{"formula": "AcBiAl2O6", "sg": "Pmc21", "xc": "HSE06", "computed least direct gap [eV]": 5.14, "density [g/cm³]": 8.66, "energy above competing phases [meV/atom]": 50}
{"formula": "Y4Hg3F18", "sg": "I-43m", "xc": "HSE06", "computed least direct gap [eV]": 5.01}
{"formula": "CuAlTe2", "sg": "P2_1/c", "xc": "r²SCAN+rVV10", "computed least direct gap [eV]": 1.83, "lab value": "CuAlTe2 (I-42d): band gap = 2.18 eV (single crystal, 80 K, absorption edge from transmission and reflection)"}
{"formula": "Sr2Ta2O7", "sg": "Cmc2_1", "xc": "HSE06", "computed least direct gap [eV]": 4.56, "lab value": "Sr2Ta2O7 (Cmcm): band gap = 4.6 eV (powder)"}
{"formula": "RaTe3O9", "sg": "P21/m", "xc": "HSE06", "computed least direct gap [eV]": 3.49, "computed band gap with spin-orbit coupling [eV]": 3.22, "density [g/cm³]": 6.08, "energy above competing phases [meV/atom]": 10}
{"formula": "GeO2", "sg": "P-3m1", "xc": "HSE06", "computed least direct gap [eV]": 5.32, "computed band gap with spin-orbit coupling [eV]": 5.20, "lab value": "GeO2 (amorphous): optical gap = 5.6 eV (absorption edge, fused glass); GeO2 (rutile, P42/mnm): band gap = 4.68 eV (10 K, optical absorption)"}
{"formula": "MgCrO4", "sg": "C2/m", "xc": "HSE06", "computed least direct gap [eV]": 3.78}
{"formula": "CdAl3Sb3Se", "sg": "R3m", "xc": "r2SCAN", "computed least direct gap [eV]": 0.53}
{"formula": "SrIn2Se2", "sg": "R-3m", "xc": "HSE06", "computed least direct gap [eV]": 1.17, "computed band gap with spin-orbit coupling [eV]": 1.00}
{"formula": "GeSiTe2Se2", "sg": "C2", "xc": "HSE06", "computed least direct gap [eV]": 1.51, "computed band gap with spin-orbit coupling [eV]": 1.35}
{"formula": "Mg2Ga2Se3S2", "sg": "P-3m1", "xc": "HSE06+D3", "computed least direct gap [eV]": 1.78, "computed band gap with spin-orbit coupling [eV]": 1.64, "density [g/cm³]": 4.26, "energy above competing phases [meV/atom]": 10}
{"formula": "HgSb2O6", "sg": "P-31m", "xc": "HSE06", "computed least direct gap [eV]": 2.91, "computed band gap with spin-orbit coupling [eV]": 2.08}
{"formula": "Ag3SF", "sg": "P1", "xc": "r²SCAN+rVV10", "computed least direct gap [eV]": 1.32}
{"formula": "Ni5MnO6", "sg": "C2/m", "xc": "r²SCAN+U", "computed least direct gap [eV]": 2.72}
{"formula": "CuTaO3", "sg": "R-3c", "xc": "HSE06", "computed least direct gap [eV]": 2.14, "computed band gap with spin-orbit coupling [eV]": 2.06, "lab value": "band gap = 2.23 eV (powder, diffuse reflectance)"}
{"formula": "Ge", "sg": "P43212", "xc": "HSE06", "computed least direct gap [eV]": 0.97, "computed band gap with spin-orbit coupling [eV]": 0.93, "density [g/cm³]": 5.81, "energy above competing phases [meV/atom]": 167, "lab value": "density = 5880 kg/m³ (γ, tP12, metastable, decompressed from high pressure)"}
{"formula": "K5Bi4RhSe2S8", "sg": "R-3m", "xc": "r²SCAN+rVV10", "computed least direct gap [eV]": 1.36}
{"formula": "Cs2PdGeO4", "sg": "P4_2/m", "xc": "HSE06", "computed least direct gap [eV]": 1.86, "computed band gap with spin-orbit coupling [eV]": 1.84}
{"formula": "PbZn2O4", "sg": "P4_122", "xc": "r²SCAN+U", "computed least direct gap [eV]": 0.81}
{"formula": "Mg6ZnAlSbTe7", "sg": "Pm", "xc": "HSE06", "computed least direct gap [eV]": 2.64}
{"formula": "Zn2SnGeAs4", "sg": "I-4", "xc": "HSE06", "computed least direct gap [eV]": 0.88}
{"formula": "HfGe4O10", "sg": "Pbcn", "xc": "HSE06", "computed least direct gap [eV]": 4.23}
{"formula": "Ag6Re2O8TeS", "sg": "P21", "xc": "HSE06", "computed least direct gap [eV]": 2.14, "computed band gap with spin-orbit coupling [eV]": 2.01}
{"formula": "KNaMgSnSe4", "sg": "P422", "xc": "HSE06", "computed least direct gap [eV]": 2.26}
{"formula": "Ge2O3", "sg": "R-3c", "xc": "HSE06", "computed least direct gap [eV]": 3.59, "computed band gap with spin-orbit coupling [eV]": 3.59}
{"formula": "CdPdSn2O7", "sg": "Cmcm", "xc": "HSE06", "computed least direct gap [eV]": 2.89, "computed band gap with spin-orbit coupling [eV]": 2.63}
{"formula": "ZnAl2As2Te", "sg": "Cmc21", "xc": "HSE06", "computed least direct gap [eV]": 2.34}
{"formula": "4H-SrMnO3", "sg": "P63/mmc", "xc": "HSE06", "computed least direct gap [eV]": 3.54, "lab value": "SrMnO3 (4H hexagonal perovskite, P63/mmc): band gap = 2.5 eV (film, UV-Vis transmission)"}
{"formula": "Zn6PdO8", "sg": "Fm-3m", "xc": "HSE06", "computed least direct gap [eV]": 3.00, "computed band gap with spin-orbit coupling [eV]": 2.97, "density [g/cm³]": 6.66, "energy above competing phases [meV/atom]": 96}
{"formula": "stannite Ag2CdGeSe4", "xc": "HSEsol", "computed least direct gap [eV]": 0.81, "density [g/cm³]": 5.81, "energy above competing phases [meV/atom]": 0}
{"formula": "Ag3Hg(AsO4)Te", "sg": "P2_13", "xc": "r2SCAN", "computed least direct gap [eV]": 0.47}
{"formula": "TiGe3O8", "sg": "P3_121", "xc": "HSE06", "computed least direct gap [eV]": 5.92, "computed band gap with spin-orbit coupling [eV]": 5.90, "density [g/cm³]": 3.58, "energy above competing phases [meV/atom]": 30}